First-principles data

SevenNet-0 (machine-learned potential) gives Pt5Cu (P-6m2) a mean atomic volume of 15.2 Å³ per atom.
DFT (PBEsol) gives NbV4Rh (F-43m) ([001] axis strained uniaxially by -3%) a mean atomic volume of 13.8 Å³ per atom.
r2SCAN meta-GGA gives Co2NiIrAl4 (Pmm2) (remark: doubtful) a mean atomic volume of 12.1 Å³ per atom.
DFT (PBEsol) gives V3Cr4 (R-3) ([0001] axis strained uniaxially by +1%) a mean atomic volume of 11.8 Å³ per atom.
Experimentally, LaPd5 (P6/mmm) has a volume of 17.97 Å³/atom (diffraction). vdW-DF-cx gives LaPd5 (F-43m) a mean atomic volume of 17.6 Å³ per atom.
DFT (PBEsol) gives Pb2VO4 (I4/mmm) a mean atomic volume of 13.3 Å³ per atom.
PET-OMat-S (machine-learned potential) gives RuNiCuAl2 (P3m1) (at 3 GPa) a mean atomic volume of 14.0 Å³ per atom.
Measurements on Cd0.5Hg0.5O (C2/m) find a volume of 15.04 Å³/atom (diffraction). DFT (PBEsol) predicts that ordered Cd0.5Hg0.5O (P4/nmm) has a mean atomic volume of 13.5 Å³ per atom.
DFT (PBEsol) predicts that ordered Mg0.5Cd0.5S (P-4m2) has a mean atomic volume of 23.5 Å³ per atom.
MS0 predicts that RaSr2Hg6As6 (P-31m) has a mean atomic volume of 26.9 Å³ per atom.
PET-OMat-S (machine-learned potential) predicts that Sr2Rh2Pd (Immm) has a mean atomic volume of 23.3 Å³ per atom.
DFT (PBEsol) gives La2YIn3Se6 (C2/m) a mean atomic volume of 29.2 Å³ per atom.
HSEsol predicts that PtNi7B4 (Cmm2) has a mean atomic volume of 8.8 Å³ per atom.
SCAN predicts that WC-type MoC (under biaxial strain of -0.75% in the (0001) plane) has a mean atomic volume of 10.1 Å³ per atom.
SevenNet-0 (machine-learned potential) predicts that SrLaVO4 (I4mm) has a mean atomic volume of 14.0 Å³ per atom.
DFT (PBEsol) gives ordered Ba0.5Sr0.5NiSn (Cm) (under biaxial strain of +0.75% in the (001) plane) a mean atomic volume of 25.2 Å³ per atom.
PET-OMat-S (machine-learned potential) gives YAgAl (Pnma) a mean atomic volume of 21.6 Å³ per atom.
r2SCAN meta-GGA gives ordered LiNbSe0.5S2.5 (Cm) a mean atomic volume of 17.6 Å³ per atom.
MACE-MPA-0 (machine-learned potential) predicts that MgScRhPt (P42/mmc) has a mean atomic volume of 16.2 Å³ per atom.
DFT (PBEsol) gives Ti4C3 (R-3m) a mean atomic volume of 11.2 Å³ per atom.
CHGNet 0.3.0 (machine-learned potential) gives Ti3Co3RuAl (C2221) a mean atomic volume of 13.3 Å³ per atom.
DFT (PBEsol) gives CaMnRhP2 (I-4m2) a mean atomic volume of 15.0 Å³ per atom.
r2SCAN meta-GGA predicts that Zr2VNi4Si4 (Imm2) has a mean atomic volume of 13.5 Å³ per atom.
HSE06 hybrid DFT predicts that B2AsBi (R3m) has a mean atomic volume of 16.8 Å³ per atom.
PET-MAD-S 1.6+D3(BJ) (machine-learned potential) predicts that CsLiZrF6 (P-31c) has a mean atomic volume of 18.2 Å³ per atom.
MACE-MPA-0 (machine-learned potential) gives Cu2GaVS4 (I-4) a mean atomic volume of 19.2 Å³ per atom.
SevenNet-l3i5 (machine-learned potential) predicts that ScPdGa (P63/mmc) has a mean atomic volume of 17.5 Å³ per atom.
GFN1-xTB (tight binding) gives ordered GaP0.75As0.25 (R3m) a mean atomic volume of 22.8 Å³ per atom.
PET-OMat-S+D3(BJ) (machine-learned potential) gives Rb2Na3Br5 (C2/m) (+0.5% uniaxial strain along [001]) a mean atomic volume of 32.0 Å³ per atom.
DFT (PBEsol) gives Pb8S5SeTe2 (P2/m) (+3% uniaxial strain along [001]) a mean atomic volume of 28.0 Å³ per atom.
DFT (PBEsol) gives Cu3Ga3SiSe8 (P-4) a mean atomic volume of 21.9 Å³ per atom.
Experimentally, CaPd5 (P6/mmm) has a volume of 16.15 Å³/atom (diffraction). DFT (PBEsol) predicts that CaPd5 (F-43m) has a mean atomic volume of 16.8 Å³ per atom.